Experimentally, K2SnBr6 (J1_1 (K2PtCl6 type), Fm-3m) at ambient pressure has a = 10.5 Å (diffraction). Experimentally, K2SnBr6 (phase not stated) at ambient pressure has a density of 3.783 g/cm³. We ran r2SCAN on cubic K2SnBr6 (space group Fm-3m, #225) (at 2 GPa) and found that its lattice constant a is 10.29 Å, its mass density is 4.121 g cm⁻³, its nearest-neighbor distance averaged over all atoms is 2.824 Å and its mean Sn-site bond distance (CN = 6) is 2.591 Å.
We ran PBE0@PBE on InGaAl2S6 (space group R3, #146) and found that its computed minimum direct band gap is 3.082 eV.
When GaB5N4P2 (space group Amm2) is calculated with r2SCAN+D3(BJ), the average DOS within approximately ±0.4 eV of the Fermi level is 0.114 states/eV per atom.
When Li2ZrMoO6 (space group R3, #146) (+4.5% shear strain between [11-20] and [0001]) is calculated with PBE, the energy difference ΔE with respect to the unstrained lattice is 3.604 meV per atom and the shear stress is 2.376 GPa.
We ran r2SCAN on an atomically thin sheet of AlI3 (+1% biaxial strain in its plane) and found that its EA is 3.63 eV.
When CuIn4GaS8 (space group F-43m) (-2% biaxial strain in the (111) plane) is calculated with PET-OMAD-S (machine-learned potential), the V/N is 20.3 Å^3/atom.
When InF3 (space group R-3c, #167) (started as R32) is calculated with vdW-DF-C09, the ΔE relative to R-3c is 0.00 meV per atom.
When Bi2O2Se (space group I4/mmm) is calculated with PBE (remark: without LO-TO splitting), the highest optical phonon frequency at Γ is 426 1/cm.
We ran PBE+D3(BJ) on SbB5N6 (space group P-6m2) and found that its mass density is 3.265 g cm⁻³, its nearest-neighbor distance averaged over all atoms is 1.645 Å, its lattice constant a is 2.848 Å, its unit-cell parameter c is 18.81 Å and its mean Sb-site bond distance (CN = 3) is 1.644 Å.
When ScHfSi (space group P63/mmc, #194) is calculated with MACE-MPA-0 (machine-learned potential) (remark: without LO-TO splitting), the highest optical phonon frequency at Γ is 308 1/cm.
When TaWCo4 (space group F-43m, #216) (spins alternating (001) planes) is calculated with LDA (remark: doubtful: it includes the strain energy of another functional's geometry), the energy relative to the ferromagnetically initialized state is -2.21 meV per Co atom.
When SbGaBN3 (space group Cm, #8) is calculated with PBEsol, the average DOS within approximately ±0.2 eV of the Fermi level is 0.185 states/eV per atom.
We ran HSE06 on TiSiO4 (space group F-43m) and found that its computed minimum direct band gap is 6.117 eV.
We ran PET-OMat-S (machine-learned potential) on Zn3B2Ge3C2 (space group P-6m2) and found that its C44 is 29.59 GPa, its polycrystalline Poisson's ratio ν (Hill average) is 0.324, its longitudinal acoustic velocity (polycrystalline average) is 5.191 km/s, its speed of sound (shear waves, polycrystal) is 2.647 km/s and its θ_D from elastic constants is 372.9 K.
When Au2In (space group P63/mmc, #194) is calculated with PBE (remark: doubtful: it includes the strain energy of another functional's geometry), the E_form is -0.07 eV per atom.
When CdMgAl4O8 (space group F-43m, #216) is calculated with PBE, the mass density is 4.277 g cm⁻³, the nearest-neighbor distance averaged over all atoms is 1.960 Å, the lattice constant a is 8.333 Å and the mean Mg-site bond distance (CN = 4) is 2.009 Å.
We ran optB86b-vdW on Pd2GeSi (space group P21/m, #11) and found that its E_form is -0.49 eV per atom.
When AuScSn2O6 (space group Pmm2) (at 10 GPa) is calculated with PBEsol, the lattice constant a is 3.863 Å, the b-axis lattice constant is 7.911 Å, the unit-cell parameter c is 3.972 Å, the mass density is 7.870 g cm⁻³, the nearest-neighbor distance averaged over all atoms is 2.026 Å and the shortest Au–X distance (X in the first shell) is 2.279 Å.
In the lab, CdSe (P63mc) shows a volume of 28.05 Å³/atom (diffraction). When sphalerite-type CdSe is calculated with SevenNet-l3i5 (machine-learned potential), the V/N is 29.9 Å^3/atom.
When ZrW2S6 (space group P-3m1, #164) is calculated with LDA, the average DOS within approximately ±0.2 eV of the Fermi level is 0.338 states/eV per atom.
We ran PBEsol on MgCdHF3 (space group Cmcm, #63) and found that its lattice constant a is 6.932 Å, its b-axis lattice constant is 6.487 Å, its unit-cell parameter c is 6.668 Å, its mass density is 4.314 g cm⁻³, its nearest-neighbor distance averaged over all atoms is 1.898 Å and its shortest H–X distance (X in the first shell) is 1.781 Å.
We ran LAK on an atomically thin sheet of Ga4TeSeS2 and found that its hole effective mass m_h* harmonically averaged over directions is 0.231 mₑ.
Experiment gives unstrained TaO2F (perovskite-type with empty A site, Pm-3m) a band gap of 4.1 eV (powder, diffuse reflectance). We ran PBE on TaO2F (space group P4/mmm, #123) (+1.5% uniaxial strain along [110], other dimensions held) and found that its computed band gap is 1.29 eV.
When In4Ga3As7 (space group R3m, #160) (R3m order with 43% unlike pairs) is calculated with WC (remark: doubtful: it includes the strain energy of another functional's geometry), the E_form is -0.23 eV per atom.